Calculated properties

formula, space group, method, mean atomic volume [A^3/atom], lab value
B1 gadolinium nitride, -, rev-vdW-DF2, 15.3, volume = 15.62 Å³/atom (diffraction)
LaIr3, R-3m, BLYP, 19.9, -
rubidium copper vanadium sulfide (RbCu2VS4), Ama2, optB88-vdW, 22.7, "volume = 22.71 Å³/atom (293 K, diffraction)"
RbBi2, Fd-3m, r2SCAN+D3, 36.3, -
NaLuS2 (sodium lutetium sulfide), R-3m, DFT (PBE), 22.1, "volume = 21.69 Å³/atom (300 K, diffraction)"
V (vanadium), Im-3m, PBE+D3, 12.8, "volume = 13.85 Å³/atom (300 K, diffraction)"
CsCl-type ruthenium aluminide, -, rVV10, 13.8, volume = 13.39 Å³/atom (diffraction)
WCl6, R-3, r2SCAN+rVV10, 25.1, volume = 25.50 Å³/atom (diffraction)
LiF, Fm-3m, r2SCAN meta-GGA, 7.9, volume = 8.17 Å³/atom (diffraction)
AlOCl (aluminum oxychloride), Pmmn, DFT (PBEsol), 15.9, volume = 16.71 Å³/atom (diffraction)
chromium boride (Cr3B4), Immm, DFT (PBEsol), 7.8, volume = 8.20 Å³/atom (diffraction)
hexagonal rhenium diboride, -, DFT (PBE), 9.2, volume = 9.08 Å³/atom (diffraction)